First-principles data

TiVO4 (space group Cmmm) (-1.6% biaxial strain in the (100) plane) was studied in PBE+U, where its calculated band gap equals 0.00 eV.
Within optB88-vdW, hexagonal MoReS4 (space group P-6m2, #187) (P = 1 GPa) is found to have a calculated band gap of 0.00 eV.
Within PBEsol, Co3NiCu3In (space group P-6m2) is found to have a calculated band gap of 0.00 eV.
Within LDA, TiPSe3 (space group R-3) is found to have a calculated band gap of 0.00 eV.
When unstrained AlN (wurtzite, P63mc) is measured, the band gap is 6.2 eV (298 K). AlN ((0001) biaxial strain, ε = +2%) was studied in GW (G0W0@LDA), where its calculated band gap equals 5.45 eV.
tetragonal TlInClBr (space group P4mm, #99) (uniaxially strained by +2% along [001], zero transverse strain) was studied in PBE0, where its calculated band gap equals 3.17 eV.
orthorhombic Ru3Ir5 (space group Amm2, #38) ((001) biaxial strain, ε = -1.2%) was studied in LAK, where its calculated band gap equals 0.00 eV.
When ZrSi2 (Cmcm) is measured, the band gap is 0 eV (metallic, no gap). ZrSi2 (space group Cmcm) was studied in r2SCAN+SOC, where its calculated band gap equals 0.00 eV.
Within PBEsol+D3(BJ), InAlPAs (space group Pmm2) (+2% uniaxial strain along [100], other dimensions held) is found to have a calculated band gap of 1.02 eV.
Within vdW-DF-C09, hexagonal Hf3Al3C5 (space group P63/mmc, #194) is found to have a calculated band gap of 0.00 eV.
monoclinic CrFeB8 (space group P2/m, #10) was studied in LDA, where its calculated band gap equals 0.00 eV.
Within r²SCAN, W5Mo2N7 (space group P-6m2) (at 6 GPa) is found to have a calculated band gap of 0.00 eV.
When unstrained Si3N4 (P31c) is measured, the optical gap is 5.6 eV (powder, diffuse reflectance edge). α-Si3N4 (space group P31c, #159) ((0001) biaxial strain, ε = -3%) was studied in HSE06, where its calculated band gap equals 6.63 eV.
In the lab, Mo2S3Se (alloy, P63/mmc) shows an optical gap of 1.79 eV (1 layer, photoluminescence). monoclinic Mo2S3Se (space group P21/m, #11) ((001) biaxial strain, ε = -1.2%) was studied in r2SCAN+D3(BJ), where its calculated band gap equals 0.98 eV.
Within RPBE, Ga4Al2P5As (space group Cm) (+2% biaxial strain in the (001) plane, other dimensions held) is found to have a calculated band gap of 1.04 eV.
As measured, Mo2Se3Te (alloy, P63/mmc) has an optical gap of 1.42 eV (1 layer, photoluminescence peak). trigonal Mo2Se3Te (space group P3m1, #156) ((0001) biaxial strain, ε = +1.5%) was studied in GW (G0W0@PBE) (remark: doubtful), where its calculated band gap equals 0.79 eV.
rhombohedral Bi2TeI (space group R-3m, #166) ((0001) biaxial strain, ε = -1.2%) was studied in PBE+D3 (remark: doubtful: so small a gap may close between the k-points), where its calculated band gap equals 0.02 eV.
tetragonal SnSi9 (space group I-4m2, #119) (uniaxial [001] strain of -1%) was studied in PBEsol (remark: doubtful: the gap is so narrow that the bands may be crossed or inverted), where its calculated band gap equals 0.11 eV.
Within vdW-DF-cx, tetragonal IrRh (space group P4/mmm, #123) ((001) biaxial strain, ε = -1.5%) is found to have a calculated band gap of 0.00 eV.
Measurements on unstrained GaP0.5As0.5 (alloy, F-43m) find a band gap of 2.05 eV. CuPt-ordered Ga2PAs (space group R3m) (on the lattice of Al2PAs) was studied in PBE, where its calculated band gap equals 0.92 eV.
Experimentally, TiO2 (phase not stated) has a band gap of 3.2 eV (pure). Within TPSS, hexagonal TiO2 (space group P6222, #180) is found to have a calculated band gap of 3.43 eV.
Within PBE0@PBE, monoclinic BiGaS3 (space group P21/m, #11) is found to have a calculated band gap of 2.76 eV.
Within GLLB-SC, a two-dimensional crystal of WSeTe is found to have a calculated band gap of 2.00 eV.
trigonal Al6PAs5 (space group P3m1, #156) (fixed Ga6PAs5 cell) was studied in PW91, where its calculated band gap equals 1.64 eV.
When unstrained ZnO (zinc blende, F-43m) is measured, the band gap is 3.27 eV. Within HSE06, ZnO (space group F-43m) (+3% biaxial strain in the (111) plane) is found to have a calculated band gap of 2.06 eV.
Within HSE03, rhombohedral Al5PAs4 (space group R3m, #160) is found to have a calculated band gap of 1.89 eV.
Within r²SCAN, rhombohedral Co3PtGeSi3 (space group R3, #146) is found to have a calculated band gap of 0.00 eV.
monoclinic Na4RuIrO6 (space group C2, #5) (P = 4 GPa) was studied in PBE0@PBE, where its calculated band gap equals 1.65 eV.
Measurements on FeSi (P213) find a band gap of 0.06 eV (cubic, approximate, below 100 K; gap closes at higher temperature). ε-FeSi (space group P213) was studied in PBE, where its calculated band gap equals 0.15 eV.
Co2IrPd2Si5 (space group P4mm) (at 9 GPa) was studied in PBEsol, where its calculated band gap equals 0.00 eV.
Within PBE, 2H-CuAlO2 (space group P63/mmc, #194) (uniaxial [0001] strain of -1.5%) is found to have a calculated band gap of 2.12 eV.
When CdSe (P63mc) is measured, the band gap is 1.75 eV (n-type). wurtzite CdSe (space group P63mc, #186) was studied in HSE06@PBE, where its calculated band gap equals 1.44 eV.